Ba2PbHf3O9 (space group P4/mmm)
functional: PET-OMat-S (machine-learned potential)
volume: 14.7 Å³ per atom

Ta5As6 (space group P6_3/mcm)
functional: SevenNet-0 (machine-learned potential)
remark: without LO-TO splitting
highest zone-center phonon frequency: 219 cm⁻¹

CsGeClI2 (space group Pmmm)
functional: r²SCAN
calculated band gap: 2.04 eV

SnPbO3 (space group Amm2), (001) in-plane biaxial strain of -2.4%
functional: LDA
mean electron effective mass: 0.29 electron masses

IrRh2Sn (space group I4/mmm), +1.2% [001] uniaxial strain
functional: r²SCAN
mean transverse strain: -0.402 %

ZrTiNbN3 (space group Imm2), (001) in-plane biaxial strain of -1.6%
functional: PBEsol
lattice constant a: 3.041 Å
lattice constant b: 4.324 Å
lattice constant c: 9.455 Å
density: 7.320 g/cm³
mean distance to the nearest neighbour: 2.140 Å
shortest distance from Ti to its first shell of neighbours: 2.094 Å

Ga3AlO6 (space group R3), +3% biaxial strain in the (0001) plane, other dimensions held
functional: PBE
calculated smallest direct gap: 2.471 eV
experiment: Al0.5Ga1.5O3 (alloy, monoclinic beta, C2/m): band gap 5.15 eV (film, XPS energy loss onset)

Sc2InGaN4 (space group Pmm2)
functional: HSE06
calculated band gap: 2.82 eV

strontium hydride (space group Pnma), lattice parameters set to BaH2 values
functional: vdW-DF-C09
bulk modulus: 15 GPa
experiment: SrH2 (P63/mmc): bulk modulus 42.4 GPa (extrapolated to zero pressure from above about 7 GPa, at room temperature, by x-ray diffraction under compression, on a powder)

Pb2HfZrO6 (space group Amm2), at 12 GPa
functional: r2SCAN+rVV10
calculated smallest direct gap: 3.193 eV

HfTiTaNbN4 (space group P2/m)
functional: PBE
calculated band gap: 0.00 eV

YCu (space group Pm-3m)
functional: PBEsol
density of states within about 0.2 eV of the Fermi level: 0.583 states/eV per atom
mean Fermi velocity: 5.838 10⁵ m/s

CdZn3SSe3 (space group R3m)
functional: PET-OMAD-S (machine-learned potential)
formation energy: -0.66 eV per atom

WSTe (space group P-3m1), P-3m1 order with 10% unlike pairs
functional: LDA
calculated band gap: 0.17 eV

YScAlN3 (space group P3m1)
functional: PET-OMat-S+D3(BJ) (machine-learned potential)
shear modulus (Hill average): 119.5 GPa
Young's modulus (Hill average): 298.7 GPa
elastic constant C11: 364.6 GPa
elastic constant C12: 134.6 GPa
elastic constant C13: 94.45 GPa
elastic constant C33: 416.2 GPa

wurtzite MgTe (space group P63mc)
functional: PBEsol
calculated smallest direct gap: 2.385 eV
experiment: band gap 3.49 eV (β, wurtzite, direct)

Cu2GaAlO4 (space group P-3m1)
functional: PW91
remark: doubtful
hole mass (harmonic mean over directions): 4.008 m_e

Ni2B (space group I4/mcm), +1% biaxial strain in the (100) plane
functional: PET-OMAD-S (machine-learned potential)
volume: 8.6 Å³ per atom
experiment: unstrained Ni2B (I4/mcm): volume 8.82 Å³/atom (diffraction)

CaH2O2, sheet
functional: MACE-MPA-0 (machine-learned potential)
mean in-plane Young's modulus of the sheet: 37.06 N/m

AlB2N3 (space group P-6m2)
functional: PBE+D3(BJ)
remark: doubtful
lattice constant c: 20.28 Å

BaSrZr2O6 (space group Amm2)
functional: PBEsol
lattice constant a: 8.309 Å
lattice constant b: 5.877 Å
lattice constant c: 5.894 Å
density: 5.808 g/cm³
mean distance to the nearest neighbour: 2.208 Å
shortest distance from Zr to its first shell of neighbours: 2.057 Å

InGaS2, 2D sheet, -3% equibiaxial in-plane strain
functional: PBEsol
remark: doubtful
electron affinity: 4.27 eV

Rb2Cu3S4 (space group Fmmm)
functional: SevenNet-0 (machine-learned potential)
remark: without LO-TO splitting
highest zone-center phonon frequency: 294 cm⁻¹

SnSi4C (space group P3m1), (0001) in-plane biaxial strain of -0.8%
functional: r²SCAN
lattice constant a: 3.692 Å
lattice constant c: 9.424 Å
density: 3.628 g/cm³
mean distance to the nearest neighbour: 2.184 Å
shortest distance from Si to its first shell of neighbours: 1.909 Å
longest distance from Si to its first shell of neighbours: 2.564 Å